* Sc6PdSi2 in #189: r²SCAN reflectance dip wavelength 620 nm, minimum reflectance of the dip 40 %
* Sr2In3Sn2 in #12: r²SCAN density of states at the Fermi level with spin-orbit coupling 0.28 per eV per atom
* TaW4Mo4 in #139: r²SCAN bulk modulus K 286 GPa
* NaEuGa4 in #187: r²SCAN absolute value of the nuclear quadrupole coupling constant of europium 97.4 MHz, Eu NQR frequency ν_NQR (highest line) 29.2 MHz
* Rb3La2ErSe6 in C2/m: r2SCAN+rVV10 (remark: 4f levels left out) calculated band gap 2.48 eV
* CuGa2AsTe2 in #119: r2SCAN+rVV10 E above hull 17 meV/atom, E_coh 3.39 eV per atom, volumetric mass density 5.82 g/cc, E_form (SOC) -0.338 eV per atom
* C14H12N4PbS2 in #7: r2SCAN+rVV10 6s orbital population per Pb atom (occupied states) 1.9, centroid of the occupied Pb 6s PDOS (E_VBM = 0) -5.83 eV, 6p orbital population per Pb atom (occupied states) 1.2, centroid of the occupied Pb 6p PDOS (E_VBM = 0) -3.32 eV, 2p orbital population per C atom (occupied states) 2.7, centroid of the occupied C 2p PDOS (E_VBM = 0) -4.87 eV
* Ti2AuAl2 in P4/mbm: r²SCAN absolute value of the nuclear quadrupole coupling constant of aluminum 4.24 MHz, Al NQR frequency ν_NQR (highest line) 1.25 MHz
* La6Fe in #62: r²SCAN 5d orbital population per La atom (occupied states) 2.3, occupied La 5d band center relative to the Fermi level -1.07 eV, 4f orbital population per La atom (occupied states) 0.1, occupied La 4f band center relative to the Fermi level -0.86 eV, 3d orbital population per Fe atom (occupied states) 6.9, occupied Fe 3d band center relative to the Fermi level -1.60 eV
* Cs3AlAs2 in P21/c: r2SCAN+rVV10 m_e* 0.32 m₀
* Sr2LaInN in P4/mmm: r2SCAN+rVV10 closest La–N contact distance 2.46 Å, closest Sr–N contact distance 2.68 Å, closest Sr–In contact distance 3.64 Å
* Rb2VF5 in #123: r2SCAN+U mean Bader effective charge Q_B of Rb 0.92 e, mean Bader effective charge Q_B of V 2.09 e, mean Bader effective charge Q_B of F -0.79 e
* Ti2Nb3Al3 in #47: r²SCAN reflectivity at 450 nm 53 %, reflectivity at 550 nm 54 %, reflectivity at 633 nm 57 %, reflectivity at 650 nm 59 %
* W2RuB2 in #58: r²SCAN atomic volume 11.1 Å³ per atom
* IrPt2Ag in #166: r²SCAN DOS(E_F) 0.78 per eV per atom
* KTaBr3Cl3 in #160: r2SCAN+rVV10 closest Ta–Cl contact distance 2.35 Å, closest Ta–Br contact distance 2.52 Å, closest K–Br contact distance 3.56 Å
* YAg2Ga2 in I4/mmm: r²SCAN formation energy -0.40 eV per atom
* Tl3La2YS6 in C2/m: HSE06 calculated band gap 2.38 eV
* La3MgAlS7 in #173: HSE06 calculated minimum direct band gap 3.63 eV, calculated band gap in the presence of spin-orbit coupling 3.32 eV
* TlMnTc2O8 in #12: r²SCAN calculated insulating-spin bandgap 1.10 eV
* NaAu(SO4)2 in P21/c: r²SCAN atomic volume 13.7 Å³ per atom [expt.: volume 13.67 Å³/atom (diffraction)]
* C11H14O4 in #4: r²SCAN r2SCAN band gap without spin-orbit coupling 4.49 eV
* Ba3LaRh2O9 in #164: r²SCAN Curie temperature (Tc) 322 K, MFA critical temperature T_c 610 K, paramagnetic Curie–Weiss temperature 610 K, magnon bandwidth W 484 meV
* Er2CuB4O10 in #14: r²SCAN G 121 GPa, elastic modulus 304 GPa, Poisson coefficient 0.26, volumetric mass density 6.59 g/cc, bulk modulus under hydrostatic loading 207 GPa, Ranganathan–Ostoja-Starzewski anisotropy index 0.09
* LiTaO3 in P4mm: r²SCAN bulk modulus K 156 GPa [expt.: LiTaO3 (R3c): bulk modulus 124.6 GPa (single crystal, 298 K, constant E, Reuss value from measured single-crystal elastic constants)]
* TaNbW in #42: r²SCAN formation energy -0.03 eV per atom
* Ni3Pd2Pt3 in #12: r²SCAN 3d orbital population per Ni atom (occupied states) 8.7, occupied Ni 3d band center relative to the Fermi level -2.20 eV, 4d orbital population per Pd atom (occupied states) 9.3, occupied Pd 4d band center relative to the Fermi level -3.07 eV, 5d orbital population per Pt atom (occupied states) 9.0, occupied Pt 5d band center relative to the Fermi level -3.55 eV
* DyPtGe in #62: r²SCAN atomic volume 19.2 Å³ per atom [expt.: volume 19.21 Å³/atom (diffraction)]
* NiRu2Al3 in #65: r²SCAN elastic constant C11 375 GPa, elastic constant C12 120 GPa, elastic constant C13 133 GPa, elastic constant C22 362 GPa, elastic constant C23 124 GPa, elastic constant C33 359 GPa
* SnGeS2 in #31: r2SCAN+rVV10 atomic volume 22.7 Å³ per atom
* Zn2SiS4 in I-42m: r2SCAN shifted to the HSE06 gap real part of the refractive index at 589 nm with the electric field perpendicular to c 2.35, refractive index n_c at 589 nm 2.33
* Li4SrP2 in #166: r²SCAN bulk modulus K 44 GPa